Calculated properties

## rutile osmium dioxide
DFT-LDA results
volume per atom: 10.3 Å³/atom
lab value: volume = 10.75 Å³/atom (diffraction)

## shandite-type Ni3Sn2S2 in R-3m, at 2.5 GPa
GGA-PBEsol results
volume per atom: 15.4 Å³/atom
lab value: Ni3Sn2S2 (R-3m) at ambient pressure: volume = 16.19 Å³/atom (diffraction)

## tetragonal barium peroxide, under 7.5 GPa
GGA-PBEsol results
volume per atom: 14.8 Å³/atom
lab value: BaO2 (I4/mmm) at ambient pressure: volume = 16.52 Å³/atom (diffraction)

## GaBr3 in R-3c
DFT-LDA results
volume per atom: 24.4 Å³/atom
lab value: GaBr3 (P21/c): volume = 32.76 Å³/atom (diffraction)

## Cu in Fm-3m, +0.75% biaxial strain in the (001) plane
GGA-PBEsol results
volume per atom: 11.3 Å³/atom
lab value: unstrained Cu (Fm-3m): volume = 11.60 Å³/atom (diffraction)

## tetragonal Al2YScN4 in P4mm, No. 99
GGA-PBEsol results
volume per atom: 10.9 Å³/atom

## tetragonal CuIr in P4/mmm, No. 123
MACE-MPA-0 (machine-learned potential) results
volume per atom: 13.3 Å³/atom

## wurtzite aluminum nitride in P63mc, No. 186, (0001) plane strained biaxially by -2%
PET-OMAD-S (machine-learned potential) results
volume per atom: 10.2 Å³/atom
lab value: unstrained AlN (P63mc): volume = 10.43 Å³/atom (diffraction)

## cubic ordered Ti0.5Zr0.5Ni in Fm-3m, No. 225
SevenNet-0 (machine-learned potential) results
volume per atom: 15.2 Å³/atom

## hexagonal tantalum mononitride in P63mc, No. 186
r²SCAN results
volume per atom: 12.9 Å³/atom
lab value: TaN (P6/mmm): volume = 11.31 Å³/atom (diffraction)

## cubic Ag2Na in Fd-3m, No. 227, (001) plane strained biaxially by +0.5%
MACE-MPA-0 (machine-learned potential) results
volume per atom: 22.1 Å³/atom
lab value: unstrained Ag2Na (Fd-3m): volume = 20.72 Å³/atom (diffraction)

## Mg2Si in Fm-3m
r2SCAN+rVV10 results
volume per atom: 21.0 Å³/atom
lab value: volume = 21.22 Å³/atom (diffraction)